First-principles data

[r2SCAN meta-GGA] CaMg2Au2 [I4/mmm]: near-Fermi-level density of states (DOS, window half-width ≈ 0.2 eV) = 0.420 states/eV per atom
[WC] TaTiHf₄ [Amm2, No. 38]: near-Fermi-level density of states (DOS, window half-width ≈ 0.2 eV) = 1.725 states/eV per atom
[GGA-PBEsol] Mn₂BaGe₂ [I4/mmm, No. 139], (001) plane strained biaxially by +2%: near-Fermi-level density of states (DOS, window half-width ≈ 0.2 eV) = 0.656 states/eV per atom, spin polarization near the Fermi level = -45.78 %, largest atomic spin magnetic moment = 2.252 Bohr magnetons, MAE per atom (> 0 for easy axis) = 0.362 meV atom⁻¹, MAE per unit volume (positive for easy-axis anisotropy) = 2.841 MJ/m³, orbital magnetic moment of the most magnetic element = 0.029 Bohr magnetons; vs experiment: unstrained Mn2BaGe2 (I4/mmm): ordered moment = 3.6 μB (for Mn, 2 K, neutron diffraction)
[r2SCAN meta-GGA] Ir₆TiHf₃ [Amm2, No. 38]: near-Fermi-level density of states (DOS, window half-width ≈ 0.2 eV) = 0.761 states/eV per atom
[WC] In₂AuPt₃Ce₄ [Amm2, No. 38]: near-Fermi-level density of states (DOS, window half-width ≈ 0.2 eV) = 1.911 states/eV per atom
[GGA-PBEsol] Hf3Sn [Pm-3m]: near-Fermi-level density of states (DOS, window half-width ≈ 0.2 eV) = 0.956 states/eV per atom, Fermi velocity averaged over the Fermi surface = 3.132 10⁵ m/s
[r2SCAN+rVV10] W2ReS4Se2 [Cm], at 4 GPa: near-Fermi-level density of states (DOS, window half-width ≈ 0.2 eV) = 0.449 states/eV per atom
[r2SCAN meta-GGA] SnRh₂Ba [P6₃/mmc, No. 194]: near-Fermi-level density of states (DOS, window half-width ≈ 0.2 eV) = 0.645 states/eV per atom, total energy with respect to the R3̄m structure = 4.61 meV atom⁻¹
[GGA-PBEsol] CaCu5-type lanthanum pentanickel [P6/mmm, No. 191]: near-Fermi-level density of states (DOS, window half-width ≈ 0.2 eV) = 1.060 states/eV per atom, spin polarization near the Fermi level = -22.22 %, largest atomic spin magnetic moment = 0.315 Bohr magnetons
[optB88-vdW] TaSnTiTe₆ [P3m1, No. 156]: near-Fermi-level density of states (DOS, window half-width ≈ 0.2 eV) = 0.606 states/eV per atom
[HSE06 hybrid DFT] Fe6CAs2 [P-31m], at 10 GPa (remark: doubtful: it relaxed to a cell whose proportions differ from the given one's by over 8%): near-Fermi-level density of states (DOS, window half-width ≈ 0.2 eV) = 0.359 states/eV per atom, spin polarization near the Fermi level = -56.59 %, largest atomic spin magnetic moment = 2.944 Bohr magnetons
[WC] NbBi₂CaO₆ [R3, No. 146]: near-Fermi-level density of states (DOS, window half-width ≈ 0.2 eV) = 0.222 states/eV per atom
[DFT-LDA] NbRuCo4 [F-43m]: near-Fermi-level density of states (DOS, window half-width ≈ 0.2 eV) = 1.658 states/eV per atom, spin polarization near the Fermi level = -35.74 %, largest atomic spin magnetic moment = 0.775 Bohr magnetons
[r2SCAN meta-GGA] Ga₃CuAgNi₃ [Pmm2, No. 25], (100) plane strained biaxially by +1.5%: near-Fermi-level density of states (DOS, window half-width ≈ 0.2 eV) = 0.475 states/eV per atom, E(ε) − E(0) = 3.413 meV atom⁻¹, mean in-plane stress σ_∥ (positive = tensile) = 2.879 GPa
[GGA-PBEsol] SnSmO [P4/nmm, No. 129], at the lattice parameters of LuSnO: near-Fermi-level density of states (DOS, window half-width ≈ 0.2 eV) = 2.506 states/eV per atom, spin polarization near the Fermi level = 86.44 %, G_Hill = 37.04 GPa, VRH-averaged elastic modulus E = 98.55 GPa, single-crystal elastic constant C11 = 131.6 GPa, single-crystal elastic constant C12 = 85.64 GPa
[GGA-PBEsol] Sn₃Mg₄ [Immm, No. 71], strained +3.6% in shear between [100] and [010]: near-Fermi-level density of states (DOS, window half-width ≈ 0.2 eV) = 0.403 states/eV per atom, E(ε) − E(0) = 1.272 meV atom⁻¹, shearing stress (τ) = 0.501 GPa
[GGA-PBEsol] AlB2-type tantalum diboride: near-Fermi-level density of states (DOS, window half-width ≈ 0.2 eV) = 0.328 states/eV per atom, Fermi velocity averaged over the Fermi surface = 8.867 10⁵ m/s, G_Hill = 215.8 GPa, VRH-averaged elastic modulus E = 528.2 GPa, single-crystal elastic constant C11 = 628.2 GPa, single-crystal elastic constant C12 = 148.9 GPa; vs experiment: shear modulus = 228 GPa (powder), Young's modulus = 551 GPa
[TASK] Mg5Zr4 [I4/mmm], -1% biaxial strain in the (110) plane: near-Fermi-level density of states (DOS, window half-width ≈ 0.2 eV) = 0.514 states/eV per atom
[GGA-PBEsol] IrHf₂Si₂ [P4/mbm, No. 127], strained +1.5% in shear between [100] and [001]: near-Fermi-level density of states (DOS, window half-width ≈ 0.2 eV) = 0.413 states/eV per atom, E(ε) − E(0) = 1.477 meV atom⁻¹, shearing stress (τ) = 1.961 GPa
[SCAN] B2 indium monophosphide: near-Fermi-level density of states (DOS, window half-width ≈ 0.2 eV) = 0.551 states/eV per atom, Fermi velocity averaged over the Fermi surface = 9.639 10⁵ m/s
[r2SCAN meta-GGA] CdAgY₂ [P4/mmm, No. 123], (001) biaxial strain, ε_∥ = +3.6%, ε_⊥ = 0: near-Fermi-level density of states (DOS, window half-width ≈ 0.2 eV) = 0.719 states/eV per atom, Fermi velocity averaged over the Fermi surface = 4.076 10⁵ m/s, E(ε) − E(0) = 27.66 meV atom⁻¹, mean in-plane stress σ_∥ (positive = tensile) = 4.627 GPa
[GGA-PBEsol] TiZr₂HfN₂ [Pm, No. 6]: near-Fermi-level density of states (DOS, window half-width ≈ 0.2 eV) = 0.480 states/eV per atom
[WC] Sc4BiSe3 [Pmmm], +2.4% uniaxial strain along [010]: near-Fermi-level density of states (DOS, window half-width ≈ 0.2 eV) = 0.597 states/eV per atom
[GGA-PBEsol] PtRu₇ [P6̄m2, No. 187]: near-Fermi-level density of states (DOS, window half-width ≈ 0.2 eV) = 0.843 states/eV per atom